Computed values

RuNi5 (0 1 0) (space group Pmmn, No. 59), 15.0 Å thick film / DFT-PBEsol / density of electronic states g(E) within roughly 0.2 eV on either side of the Fermi level 1.755 states/eV per atom / DOS spin polarization near E_F -9.40 % / highest spin magnetic moment among all atomic sites 0.475 μB
ordered Sr0.5Ca2.5Zn2 (1 0 1) (space group P4/mmm, No. 123), 10.8 Å thick film / DFT-r2SCAN (remark: doubtful) / density of electronic states g(E) within roughly 0.2 eV on either side of the Fermi level 0.861 states/eV per atom
YPt2Al (space group P63/mmc), (10-10) surface, 11.2 Å film / DFT-PBEsol / density of electronic states g(E) within roughly 0.2 eV on either side of the Fermi level 0.533 states/eV per atom
CrPt5 (0 1 0) (space group Cmmm, No. 65), 5.8 Å thick film / DFT-r2SCAN / density of electronic states g(E) within roughly 0.2 eV on either side of the Fermi level 1.092 states/eV per atom / DOS spin polarization near E_F 25.02 % / highest spin magnetic moment among all atomic sites 3.056 μB
Ni4Au2Sn7 (1 0 0) (space group C2/m, No. 12), 19.7 Å thick film / WC / density of electronic states g(E) within roughly 0.2 eV on either side of the Fermi level 0.458 states/eV per atom
Pd3AuSn (0 0 1) (space group C2/c, No. 15), 6.9 Å thick film / DFT-PBEsol / density of electronic states g(E) within roughly 0.2 eV on either side of the Fermi level 0.490 states/eV per atom
Ti4Mo3 (space group Cm), (010) surface, 4.7 Å film / DFT-r2SCAN / density of electronic states g(E) within roughly 0.2 eV on either side of the Fermi level 1.083 states/eV per atom
HfTaSe2Te2 (space group P2/m, No. 10), 2D sheet, layer count 3 / optB88-vdW / density of electronic states g(E) within roughly 0.2 eV on either side of the Fermi level 0.458 states/eV per atom
LaPtAlSi2 (1 0 0) (space group I4mm, No. 107), 13.0 Å thick film / r²SCAN+SOC / density of electronic states g(E) within roughly 0.2 eV on either side of the Fermi level 0.301 states/eV per atom
CuFeSb (space group P4/nmm, No. 129) / r²SCAN+rVV10 / density of electronic states g(E) within roughly 0.2 eV on either side of the Fermi level 0.389 states/eV per atom / DOS spin polarization near E_F -21.37 % / highest spin magnetic moment among all atomic sites 2.829 μB; vs lab value: ordered moment = 1.5 μB (for Fe, neutron powder diffraction)
VCo2NiSi5 (space group Imm2), (100) surface, 5.6 Å film / DFT-r2SCAN / density of electronic states g(E) within roughly 0.2 eV on either side of the Fermi level 0.472 states/eV per atom
Ti2Ag (space group I4/mmm), (100) surface, 7.3 Å film / DFT (LDA) / density of electronic states g(E) within roughly 0.2 eV on either side of the Fermi level 1.445 states/eV per atom
Sc5RhGa4 (space group P4/mmm), (110) surface, 9.3 Å film / DFT-r2SCAN / density of electronic states g(E) within roughly 0.2 eV on either side of the Fermi level 0.694 states/eV per atom
Ta2NbCN2 (11-20) (space group P3m1, No. 156), 5.9 Å thick film / DFT-HSE06 / density of electronic states g(E) within roughly 0.2 eV on either side of the Fermi level 0.381 states/eV per atom
hcp Ba (space group P63/mmc), (10-10) surface, 7.5 Å film / DFT-PBEsol / density of electronic states g(E) within roughly 0.2 eV on either side of the Fermi level 2.317 states/eV per atom
TiPdNiSn (space group F-43m) / DFT-r2SCAN / density of electronic states g(E) within roughly 0.2 eV on either side of the Fermi level 0.602 states/eV per atom / Fermi-surface average of v_F 3.469 10⁵ m/s
Sc2As (space group P-62m) / HSEsol / density of electronic states g(E) within roughly 0.2 eV on either side of the Fermi level 0.676 states/eV per atom
Mg2Hf2Ti (1 1 0) (space group I4/mmm, No. 139), 8.5 Å thick film / r²SCAN+SOC / density of electronic states g(E) within roughly 0.2 eV on either side of the Fermi level 0.945 states/eV per atom
Ca4Ga2Al (space group R-3m), (10-11) surface, 4.4 Å film / DFT (LDA) / density of electronic states g(E) within roughly 0.2 eV on either side of the Fermi level 1.239 states/eV per atom
Ba3In2Bi4 (space group C2/m), (010) surface, 4.9 Å film / optB88-vdW / density of electronic states g(E) within roughly 0.2 eV on either side of the Fermi level 0.390 states/eV per atom
SrY3In2 (1 1 0) (space group Pmc21, No. 26), 9.3 Å thick film / DFT-PBEsol / density of electronic states g(E) within roughly 0.2 eV on either side of the Fermi level 1.044 states/eV per atom
HfTiNbSn (space group P4mm), (110) surface, 9.9 Å film / DFT-PBEsol / density of electronic states g(E) within roughly 0.2 eV on either side of the Fermi level 0.964 states/eV per atom
Sc2GeTe (space group P63/mmc) / DFT (LDA) / density of electronic states g(E) within roughly 0.2 eV on either side of the Fermi level 0.223 states/eV per atom
Sc3Ru2NiSn3 (space group P-62m), (10-10) surface, 19.2 Å film / DFT-r2SCAN / density of electronic states g(E) within roughly 0.2 eV on either side of the Fermi level 0.742 states/eV per atom
Sr2Pd2Bi3 (1 0 0) (space group C2/m, No. 12), 5.3 Å thick film / v2-sregTM / density of electronic states g(E) within roughly 0.2 eV on either side of the Fermi level 0.301 states/eV per atom
CaVB4 (space group P6/mmm), (11-20) surface, 9.1 Å film / vdW-DF-cx / density of electronic states g(E) within roughly 0.2 eV on either side of the Fermi level 0.355 states/eV per atom
SrMgPd4Sn2 (11-20) (space group R-3m, No. 166), 4.5 Å thick film / rev-vdW-DF2 (remark: doubtful) / density of electronic states g(E) within roughly 0.2 eV on either side of the Fermi level 0.525 states/eV per atom
Ti4Mo (1 0 0) (space group I4/m, No. 87), 3.6 Å thick film / HISS / density of electronic states g(E) within roughly 0.2 eV on either side of the Fermi level 0.955 states/eV per atom
La8PtAu2 (1 1 0) (space group C2/m, No. 12), 15.0 Å thick film / BLYP / density of electronic states g(E) within roughly 0.2 eV on either side of the Fermi level 1.296 states/eV per atom
EuHgPb (space group P63mc, No. 186) / HSEsol (remark: doubtful) / density of electronic states g(E) within roughly 0.2 eV on either side of the Fermi level 0.112 states/eV per atom
BaAg2 (11-20) (space group P6/mmm, No. 191), 14.4 Å thick film / r²SCAN+SOC / density of electronic states g(E) within roughly 0.2 eV on either side of the Fermi level 0.343 states/eV per atom
CoPt2Cu (11-20) (space group R3m, No. 160), 4.0 Å thick film / DFT-r2SCAN (remark: doubtful) / density of electronic states g(E) within roughly 0.2 eV on either side of the Fermi level 0.661 states/eV per atom / DOS spin polarization near E_F -49.87 %